With BLYP, we obtain for zircon VScO4(110) (9.6 Å slab) an IP of 7.34 eV.
With DFT-r2SCAN, we obtain for a neutral In-on-Sc antisite in Sc2HfInC (P4/mmm) (30-atom cell) a mean radial displacement of the defect's first coordination shell (positive outward) of 0.035 Å and a displacement d_max of the most displaced host atom of 0.056 Å.
With SevenNet-0 (machine-learned potential), we obtain for BiF3 (P-3c1, No. 165) an average volume per atom of 13.2 A^3/atom. When BiF3 (Fm-3m) is measured, the volume is 12.10 Å³/atom (295 K, diffraction).
Calculations on a neutral Al-on-Ag antisite (next to 12 Ag) in Ag7Al (C2/m) (32-atom cell) with DFT-PBEsol yield a density of states N(E) averaged over approximately EF ± 0.4 eV of 0.282 states/eV per atom.
Calculations on Al2Ag2La (P4/nmm, No. 129) with DFT-PBEsol yield a lowest zone-center optical phonon frequency (negative if imaginary) of 66.24 1/cm.
Calculations on Au(10-10) (11.1 Å slab) with DFT-r2SCAN (remark: doubtful) yield a work function of 5.10 eV. Experimentally, Au (Fm-3m) has a work function of 5.1 eV (approximate).
Calculations on Al3AgNi2(110) (P4/mmm, No. 123) (4.1 Å slab) with DFT (LDA) yield a work function of 4.56 eV.
Calculations on the (100) surface of Sr6InAl (I4/mmm) (11.4 Å film) with PET-OMat-S (machine-learned potential) yield a surface energy σ of 0.32 J m-2.